First-principles data

HfGeZr2O8 [P1], uniaxial strain ε = -0.75% along [100] by DFT (PBE) => lattice constant a 5.036 Å, lattice constant b 5.120 Å, lattice constant c 5.409 Å, density 6.755 g/cm³, mean distance to the nearest neighbour 1.962 Å, shortest distance from Ge to its first shell of neighbours 1.827 Å
ZrW5N6 [P-31m], uniaxial strain ε = -0.5% along [1-100] by DFT (PBE) => computed band gap 0.00 eV
Hf3Si3N8 [P-6] by DFT (PBE) => volume 13.8 Å³/atom
Na3VO4 [I-42m], +2.4% biaxial strain in the (001) plane by DFT (PBE) => lowest optical phonon at the zone centre (negative if imaginary) 140.7 cm⁻¹, mean electronic relative permittivity 2.639, long-wavelength refractive index (mean over directions) 1.625, birefringence (extraordinary less ordinary index) -0.009
CuCo7 [Cmm2] by PET-OMat-S (machine-learned potential) => energy of formation 0.06 eV/atom
MgV2O4 [Imma] by PET-OMat-S (machine-learned potential) => volume 11.2 Å³/atom; vs experiment: MgV2O4 (Fd-3m): volume = 10.66 Å³/atom (diffraction)
Sr2AlNbO6 [I4/m] by MACE-MPA-0 (machine-learned potential) (remark: without LO-TO splitting) => top optical phonon 792 cm-1
Hf2ZrNiSi4 [Pm], -1% uniaxial strain along [010] by r2SCAN meta-GGA => density of states within about 0.2 eV of the Fermi level 0.499 states/eV per atom, energy relative to the unstrained cell 0.772 meV/atom, uniaxial stress, positive in tension -1.263 GPa
Li3BIn [Pm-3m] by MACE-MPA-0 (machine-learned potential) => energy of formation 0.32 eV/atom
Ge3Si2 [R3m], -1.5% isotropic strain within the (100) plane by GFN1-xTB (tight binding) (remark: doubtful: the gap is so narrow that the bands may be crossed or inverted) => computed smallest direct gap 0.397 eV
MgZnSi2N4 [P21], -0.75% isotropic strain within the (001) plane by PET-OMAD-S (machine-learned potential) => energy relative to the unstrained cell 1.220 meV/atom, mean in-plane stress, positive in tension -2.477 GPa
gallium(III) arsenide by mBJ => hole mass (harmonic mean over directions) 0.158 m_e; vs experiment: hole mass = 0.45 m_e (zincblende)